Simulation summary

Q: What does LDA give for Pt_{Li} in rock salt lithium chloride (substituted fraction x = 1/16) (remark: doubtful: it includes the strain energy of another functional's geometry)?
A: The ΔE_sub is 5.84 eV.

Q: What does PBE give for the (010) surface of Cd4SeTe3 (space group Cm) (9.2 Å film)?
A: The E_vac − E_VBM is 5.48 eV.

Task: estimate the PBE+D4 result for the Heusler LaCu2In(110) surface (slab thickness = 9.6 Å).
Answer: work function Φ 3.00 eV

Task: estimate the rigid-ion Morse (force field) result for the MgScAlO4(11-20) surface (space group No. 160) (slab thickness = 8.1 Å).
Answer: surface energy σ 1.64 J/m^2

Q: What does LDA give for Bi_{Se} (site 3 of 3) in a sheet of Sb4Se3Te3 (substituted fraction x = 1/6) (remark: doubtful)?
A: The ΔE_sub is 1.11 eV.

Q: What does PBEsol give for Mn2Cu3 (space group No. 12)?
A: The a is 8.520 Å, the cell length b is 2.609 Å, the lattice parameter c is 6.253 Å, the density is 8.365 g cm⁻³, the mean nearest-neighbour distance is 2.535 Å and the β (conventional cell) is 120.9 deg.

Task: estimate the r2SCAN result for the tin disulfide(001) surface (space group No. 227) (slab thickness = 7.9 Å).
Answer: conduction band minimum below the vacuum level 4.85 eV
Experiment gives SnS2 (2H polytype, hexagonal layered, P-3m1) an electron affinity of 4.16 eV (single crystal, (001) face, 300 K, IPES and XPS secondary electron cut-off).

Q: What does r2SCAN+rVV10 give for BaScO2F (space group No. 123)?
A: The elastic stiffness c44 is 66.01 GPa, the Poisson's ratio (Hill) is 0.244, the speed of sound (longitudinal, polycrystalline) is 6.714 km/s, the polycrystalline transverse sound velocity is 3.904 km/s and the Debye temperature from elastic constants is 530.6 K.

Q: What does MACE-MPA-0 (machine-learned potential) give for Ti2SiGe (space group No. 12) (remark: doubtful)?
A: The enthalpy of formation is -0.49 eV/atom.

Task: estimate the PBE result for S_{Zn}× (site 5 of 5) in zinc sulphide (space group No. 8) (30-atom host supercell, Zn-rich regime) (remark: doubtful: it includes the strain energy of another functional's geometry).
Answer: energy of formation 5.61 eV

Q: What does PBE give for the (11-20) surface of InGaSb2 (space group P3m1) (11.1 Å film)?
A: The conduction band minimum below the vacuum level is 3.80 eV.

Q: What does rigid-ion Morse (force field) give for Zr2GeSiO8 (space group No. 82)?
A: The average volume per atom is 10.2 A^3/atom.